First-principles data

## AlB2-type zirconium boride in No. 191, [0001] axis strained uniaxially by +2%
SevenNet-l3i5 (machine-learned potential) results
strain energy: 4.558 meV per atom
uniaxial normal stress (compression negative): 6.965 GPa

## BaCa2Cd in Cmcm
HSE06 results
N(E) within ~0.2 eV of E_F: 0.958 states/eV per atom
modulus of rigidity (Hill average): 8.04 GPa
aggregate Young's modulus Y (VRH): 20.84 GPa
isotropic Poisson ratio (VRH): 0.296
speed of sound (longitudinal, polycrystalline): 2.939 km s⁻¹
transverse elastic wave velocity in the polycrystal: 1.581 km s⁻¹

## C7H11NO5 in P-1, +2% uniaxial strain along [010], other dimensions held
r2SCAN results
remark: doubtful
electron effective mass: 6.68 mₑ

## rhombohedral Pb2SeBr2 in No. 166
LDA results
electron effective mass: 0.26 mₑ

## tetragonal Mn3P in No. 82, [001] axis strained uniaxially by +1.6%
BEEF-vdW results
remark: doubtful: the run may have ended in a false, metastable or unconverged electronic or spin state
N(E) within ~0.4 eV of E_F: 1.250 states/eV per atom
spin polarization near the Fermi level: 1.24 %
maximum site-projected spin moment: 0.563 μ_B

## tetragonal HfCr4Al3 in No. 123
PBEsol results
C13: 93.56 GPa
C33: 210.6 GPa
C44: 115.0 GPa
maximum site-projected spin moment: 2.518 μ_B
isotropic Poisson ratio (VRH): 0.234
speed of sound (longitudinal, polycrystalline): 6.108 km s⁻¹

## HfPdAg in I4mm, +0.5% uniaxial strain along [110]
optPBE-vdW results
N(E) within ~0.2 eV of E_F: 0.395 states/eV per atom
mean Fermi speed: 5.166 10⁵ m/s
strain energy: 0.274 meV per atom
uniaxial normal stress (compression negative): 1.052 GPa

## monoclinic indium orthotantalate, biaxially strained by -1% in the (010) plane
DD-RSH-CAM results
strong-absorption edge at α = 10 × 10⁴ cm⁻¹: 6.816 eV
power reflection coefficient at 589 nm: 10.81 %
refractive index at a wavelength of 589 nm: 1.980
extinction coefficient k at 589 nm: 0.000
refractive index at a wavelength of 193 nm: 2.519
extinction coefficient k at 193 nm: 0.001

## Fe2Rh3Pt2Ni in Pmm2
r2SCAN results
remark: doubtful
N(E) within ~0.2 eV of E_F: 0.992 states/eV per atom

## trigonal ordered Hf0.8Ti0.2SeTe in No. 156, +1.5% strain along [1-100], no Poisson relaxation
rev-vdW-DF2 results
N(E) within ~0.4 eV of E_F: 0.332 states/eV per atom
strain energy: 1.698 meV per atom
uniaxial normal stress (compression negative): 1.386 GPa

## Ru2HfGe2 in I4/mmm
PBEsol results
average volume per atom: 16.2 A^3/atom

## orthorhombic ordered In0.5Al1.5NP in No. 35
HSEsol results
N(E) within ~0.2 eV of E_F: 0.047 states/eV per atom

## rhombohedral SrPtSb2O6 in No. 146
PBEsol results
computed bandgap: 1.22 eV

## tetragonal MgHfPtZn in No. 129
TM results
remark: doubtful: it includes the strain energy of another functional's geometry
ΔE relative to the F-43m configuration: 33.85 meV per atom

## Ti5Ir in P4/mmm
PET-OMat-S (machine-learned potential) results
average volume per atom: 16.5 A^3/atom

## cubic scandium monobismuthide in No. 221
mBEEF results
average volume per atom: 25.2 A^3/atom

## Ba2ScFeO6 in Fm-3m
r2SCAN results
lattice constant a: 8.005 Å
ρ: 6.105 g/cm3
average nearest-neighbor distance ⟨d_NN⟩: 2.097 Å

## rhombohedral ordered Mg0.8Zn0.2Se in No. 160
PBEsol results
wavenumber of the lowest-lying optical phonon at the Brillouin zone centre (negative if imaginary): 32.71 cm-1
orientationally averaged electronic relative permittivity ε_r,∞: 5.233
static refractive index n(0) averaged over directions: 2.288

## Ba2LaNbO6 in C2/m
r2SCAN results
computed bandgap: 3.59 eV

## Zn5S4Te in I-4
SevenNet-0 (machine-learned potential) results
ΔE_f: -0.71 eV per atom

## tetragonal NiAg6 in No. 139
AM05 results
computed bandgap: 0.00 eV

## hexagonal platinum monogermanide in No. 194
r2SCAN results
remark: doubtful: two programs disagree under PBEsol
extinction coefficient k at 589 nm: 3.482
refractive index at a wavelength of 193 nm: 1.619

## trigonal Mo2SnS6 in No. 164, lattice parameters set to Zr2SnS6 values
PBEsol+DMFT results
largest persistent d-electron local moment in the paramagnet: 1.254 μ_B
largest instantaneous d-shell magnetic moment: 2.164 μ_B
quasiparticle mass renormalisation: 2.254

## Zr4PtIn2Ga in P4mm
r2SCAN results
average volume per atom: 20.2 A^3/atom

## In4BAs3Sb2 in Cm
HSE06 results
computed smallest direct gap: 0.231 eV

## rhombohedral Hf2IrGa3 in No. 166
HSE06 results
computed bandgap: 0.00 eV

## orthorhombic corrosive sublimate in No. 62, biaxially strained by +3% in the (100) plane
RS-DDH results
computed smallest direct gap: 5.593 eV
observed: unstrained HgCl2 (Pnma): optical gap = 4.45 eV (300 K, optical absorption edge)

## monoclinic C6HCl2N3O6 in No. 5, under an applied pressure of 1.5 GPa
rVV10 results
average volume per atom: 12.3 A^3/atom

## trigonal Zr2PdMn3Al2 in No. 156, biaxially strained by +1.6% in the (10-10) plane
PBEsol results
N(E) within ~0.2 eV of E_F: 1.048 states/eV per atom
spin polarization near the Fermi level: -31.12 %
maximum site-projected spin moment: 3.038 μ_B
strain energy: 3.785 meV per atom
half-trace of the in-plane stress tensor (compression negative): 2.430 GPa

## tetragonal NaNi2BiF8 in No. 97
PBE+U results
maximum site-projected spin moment: 1.840 μ_B

## rhombohedral Sc3Y2Ga2N7 in No. 160, biaxially strained by +1.2% in the (0001) plane
r2SCAN results
lattice constant a: 3.276 Å
lattice constant c: 54.13 Å
ρ: 5.448 g/cm3
average nearest-neighbor distance ⟨d_NN⟩: 2.267 Å
minimum first-shell distance around Y: 2.360 Å
d_max from Y to its first coordination shell: 2.387 Å

## GeSe in P63/mmc
PBEsol results
average volume per atom: 21.9 A^3/atom
observed: GeSe (Pnma): volume = 22.91 Å³/atom (diffraction)